- Al2PSb (P3m1), ε_[11-20] = -1%, uniaxial: MS2 reciprocal of the direction-averaged inverse hole effective mass 0.296 m_e
- InAlTe2 (R-3m): PET-MAD-S 1.6 (machine-learned potential) arithmetic mean of the Voigt and Reuss shear moduli 21.68 GPa, Hill-averaged Young's modulus 55.09 GPa, stiffness matrix element C11 76.92 GPa, stiffness matrix element C12 28.21 GPa, stiffness matrix element C13 27.08 GPa, stiffness matrix element C33 49.51 GPa
- CoPdGeSi (Pm): PET-OMat-S (machine-learned potential) arithmetic mean of the Voigt and Reuss shear moduli 64.00 GPa, Hill-averaged Young's modulus 168.4 GPa
- Ba2ZrTiO6 (P4/mmm), -2% uniaxial strain along [001]: r2SCAN electron band mass 0.67 m_e
- La2TiFeO6 (P4/mmm): SevenNet-l3i5 (machine-learned potential) bulk modulus B0 142 GPa
- Ta2TiC3 (P-3m1), on the lattice of Ta2VC3: PBE (remark: doubtful) total DOS at the Fermi energy 0.322 states/eV per atom
- VAsBr, sheet, +1% biaxial strain in its plane: PBE (remark: doubtful) WF 3.97 eV
- GaAl3As2Sb2 (P3m1): SevenNet-0 (machine-learned potential) average volume per atom 26.9 Å³ per atom
- In8P3As5 (Amm2), ordered, space group Amm2, 42% unlike pairs: r2SCAN average volume per atom 27.4 Å³ per atom
- TlInH2O2 (Amm2): rev-vdW-DF2 enthalpy of formation -0.78 eV atom⁻¹
- HfSnS2Se2 (P3m1), ε_[11-20] = -1.5%, uniaxial: rVV10 (remark: without LO-TO splitting) highest phonon wavenumber at q = 0 (without LO–TO splitting) 310 cm-1
- Ge2As2STe4 (Cm): r2SCAN (remark: doubtful: the gap is so narrow that the bands may be inverted) reciprocal of the direction-averaged inverse hole effective mass 0.187 m_e
- HgSnSeTe (R3m): SevenNet-l3i5 (machine-learned potential) bulk modulus B0 45 GPa
- Al3PAs2 (I-4m2), ε_[100] = +1.5%, uniaxial: GFN1-xTB (tight binding) strain energy per atom 1.264 meV per atom, σ (uniaxial, tension positive) 1.232 GPa
- AgInSnO4 (Pmc2_1): PBEsol enthalpy of formation -1.22 eV atom⁻¹
- HfTi3Si4 (Pmmm), (001) biaxial strain, ε = +4.5%: PBEsol mean density of states in a window of roughly ±0.2 eV centred on EF 0.609 states/eV per atom, strain energy per atom 31.08 meV per atom, mean biaxial stress (tension positive) 6.935 GPa
- rutile SnO2 (P4_2/mnm): r2SCAN arithmetic mean of the Voigt and Reuss shear moduli 98.20 GPa, Hill-averaged Young's modulus 254.4 GPa, stiffness matrix element C11 254.0 GPa, stiffness matrix element C12 174.6 GPa, stiffness matrix element C13 151.9 GPa; vs measured: shear modulus = 101.8 GPa (single crystal, average of measured elastic constants), Young's modulus = 263 GPa (298 K), C11 = 261.7 GPa (single crystal), C12 = 177.2 GPa (single crystal), C13 = 155.5 GPa (cassiterite (rutile structure), 298 K)
- YAgO3 (P6_3cm), at 8 GPa: PBE calculated bandgap energy 0.00 eV
- BaSrTi2O6 (I4mm), ε_[100] = +1.5%, uniaxial: rigid-ion Morse (force field) average volume per atom 12.6 Å³ per atom
- AuVC2O6 (R-3): LDA (remark: doubtful) max. atomic spin moment ms 1.802 Bohr magnetons
- bcc Fe (Im-3m): LDA total magnetic moment per atom 2.07 Bohr magnetons per atom; vs measured: saturation moment per atom = 2.22 μB (from saturation magnetisation)
- Cd3Cu2MgO6 (P4mm): LDA+U average volume per atom 12.7 Å³ per atom
- La2CoO4 (I4/mmm), (001) biaxial strain, ε = -1%: PBEsol total magnetic moment per atom 0.21 Bohr magnetons per atom
- Fe2Mo (P6_3/mmc): PBE (remark: doubtful) theoretical density 9.418 g cm⁻³, average nearest-neighbor distance ⟨dNN⟩ 2.442 angstrom, unit-cell parameter a 4.662 angstrom, unit-cell edge length c 7.781 angstrom, mean Mo-site bond distance (CN = 16) 2.782 angstrom; vs measured: a = 4.745, c = 7.734 Å (MgZn2 type, X-ray diffraction)
- IrCo5 (Amm2), (100) biaxial strain, ε = +2%: PBE unit-cell parameter a 4.042 angstrom, lattice parameter b 2.628 angstrom, unit-cell edge length c 13.42 angstrom, theoretical density 11.34 g cm⁻³, average nearest-neighbor distance ⟨dNN⟩ 2.509 angstrom, shortest Co–X distance (X in the first shell) 2.492 angstrom
- SiGe (Pmma), (010) biaxial strain, ε = -2%: rSCAN strain energy per atom 10.92 meV per atom, mean biaxial stress (tension positive) -4.146 GPa
- Hf3ZrSi4S4 (I4mm), -0.8% biaxial strain in the (100) plane: PBE average volume per atom 16.7 Å³ per atom
- SnGeSi2O8 (C2), -1.5% biaxial strain in the (001) plane: PBE calculated bandgap energy 3.34 eV
- Ni2Mo (P6_3/mmc): PBE (remark: doubtful) theoretical density 9.620 g cm⁻³
- MgZnSe2 (P6_3mc): PBE reciprocal of the direction-averaged inverse hole effective mass 0.339 m_e, arithmetic mean of the Voigt and Reuss shear moduli 20.14 GPa, Hill-averaged Young's modulus 53.29 GPa, stiffness matrix element C11 78.74 GPa, stiffness matrix element C12 38.96 GPa
- InCuSc2O4 (P-6m2), in the InCuGa2O4 lattice: r2SCAN stiffness matrix element C44 5.55 GPa, Poisson's ratio from the Hill-averaged bulk and shear moduli 0.412
- BiTaC2 (P6_3mc): r²SCAN+rVV10 electron band mass 0.52 m_e